{"compound": "NiSnI6 (nickel tin iodide)", "space_group": "R3, no. 146", "method": "rev-vdW-DF2", "formation energy [eV per atom]": -0.56}
{"compound": "CdHgZnTe3 (cadmium mercury zinc telluride)", "space_group": "P3m1, no. 156", "system": "-0.8% uniaxial strain along [11-20]", "method": "Stillinger-Weber (force field)", "energy relative to the unstrained cell [meV/atom]": 0.346, "uniaxial stress, positive in tension [GPa]": -0.438}
{"compound": "PbSrTi2O6 (lead strontium titanium oxide)", "space_group": "P4mm, no. 99", "system": "+1.5% uniaxial strain along [110]", "method": "DFT (PBEsol)", "mean transverse strain [%]": -0.485}
{"compound": "Ge2N2O", "space_group": "Cmc21", "system": "+0.5% biaxial strain in the (001) plane", "method": "PET-MAD-S 1.6 (machine-learned potential)", "volume [Å³ per atom]": 13.9, "expt.": "unstrained Ge2N2O (Cmc21): volume 13.68 Å³/atom (diffraction)"}